First-principles data

At the PBE+U level, Na2VMn2O7 [P-1] shows a max. atomic spin moment ms of 3.170 μ_B.
At the RPBE level, Ta5Nb intermetallic [P2/m, No. 10] shows an electronic density of states at the Fermi level N(EF) of 1.248 states/eV per atom.
According to GFN1-xTB (tight binding), Ru7Co intermetallic [Amm2, No. 38] has a min. optical phonon freq. at Γ (imag. as negative) of 99.26 cm-1.
At the SevenNet-l3i5 (machine-learned potential) level, Li2 Nb2 O3 S3 [R3, No. 146] shows an E_f of -1.58 eV per atom.
Experimentally, Bi (R-3m) at ambient pressure has a volume of 35.38 Å³/atom (diffraction). At the DFT (LDA) level, Bi [P4/nmm] (at 1.5 GPa) (remark: doubtful) shows an atomic volume of 31.9 A^3/atom.
According to PET-OMat-S (machine-learned potential), In2GaSb3 (indium gallium antimonide) [I-4m2, No. 119] has a second-order elastic constant C44 of 26.62 GPa, a Poisson's ratio (Hill) of 0.277, an empirical-model Hv of 2.932 GPa, a polycrystalline longitudinal elastic wave velocity vl of 3.428 km/s, an aggregate shear-wave velocity VS of 1.903 km/s and an elastic-constant Debye temperature TD of 194.2 K.
At the PET-MAD-S 1.6 (machine-learned potential) level, C1 Hf2 N3 Nb3 Si1 [Imm2, No. 44] shows an E_f of -1.00 eV per atom.
According to DFT-PBEsol, SrN2 (strontium diazenide) [I4/mmm, No. 139] has a DOS near EF (about ±0.2 eV) of 0.488 states/eV per atom and an avg. Fermi velocity vF of 5.349 10⁵ m/s.